formula, symmetry, system, theory, result, observed
orthorhombic triiron carbide (Fe3C), "Cmcm, No. 63", under 6 GPa pressure, GGA-PBE, density of states within about 0.2 eV of the Fermi level 0.845 states/eV per atom; spin polarisation near the Fermi level -10.13 %; largest spin moment on one atom 1.796 μB, -
CSi3, P3m1, -, r²SCAN, transverse speed of sound in a polycrystal 5.250 km/s; elastic Debye temperature 707.5 K, -
monoclinic Ru3AuAlB7, "Pm, No. 6", (001)-plane biaxial strain: +1%, GGA-PBEsol, longest distance from B to its first shell of neighbours 2.235 Å, -
triclinic MgCdHg3ZnTe6, "P1, No. 1", -, r²SCAN, volume 34 Å³ per atom, -
tetragonal barium aluminum niobate (Ba2AlNbO6), "P4/mmm, No. 123", -, GGA-PBEsol, volume 13 Å³ per atom, -
tetragonal Ag3In4, "I4/mmm, No. 139", "uniaxial [001] strain of +1.5%, laterally clamped", r²SCAN, calculated band gap 0.0 eV, -
orthorhombic TeSeO6, "Pmma, No. 51", -, GGA-PBE, volume 14 Å³ per atom, -
stishovite (silicon dioxide), "P4_2/mnm, No. 136", -, PET-OMat-S (machine-learned potential), elastic constant C44 228.8 GPa; Poisson's ratio (Hill average) 0.204; longitudinal speed of sound in a polycrystal 11.29 km/s; transverse speed of sound in a polycrystal 6.886 km/s; elastic Debye temperature 1130 K, "C44 252 GPa (stishovite (rutile structure), 298 K), Poisson's ratio 0.204 (ultrasonic sound velocities), longitudinal speed of sound 11.92 km/s (stishovite, 300 K), transverse speed of sound 7.16 km/s (stishovite, 300 K), Debye temperature 1217 K (stishovite, from elastic constants, from room-temperature mean sound velocity)"
cubic perovskite YAlO3, Pm-3m, -, GGA-PBE, volume 10 Å³ per atom, YAlO3 (P63/mmc): volume 12.34 Å³/atom (diffraction)
trigonal CaAs2O6, "P-31m, No. 162", -, GW (G₀W₀@PBE), calculated band gap 5.5 eV, -
thiogallate-type cadmium aluminum sulfide, -, -, HSE06@PBE, calculated band gap 4.0 eV, "band gap 3.94 eV (single crystal, 85 K, transmittance and reflectance)"
monoclinic Sc2InGaO6, "Cm, No. 8", -, MACE-MPA-0 (machine-learned potential), lowest optical phonon at the zone centre (negative if imaginary) 91.77 cm⁻¹, -
tetragonal La2VAlO6, "P4/mmm, No. 123", -, GGA-PBE, magnetic moment 0.2 μB per atom, -
SnSc2Te4, -, two-dimensional (2D) nanosheet, DFT-LDA, lowest optical phonon at the zone centre (negative if imaginary) 38.84 cm⁻¹, -
triclinic BaNi2Al2O7, "P-1, No. 2", -, r²SCAN, largest spin moment on one atom 1.870 μB, -
tetragonal Y2SiWO8, "I-4, No. 82", "uniaxial [001] strain of +1.5%, laterally clamped", GGA-PBEsol, electron effective mass 2.10 electron masses, -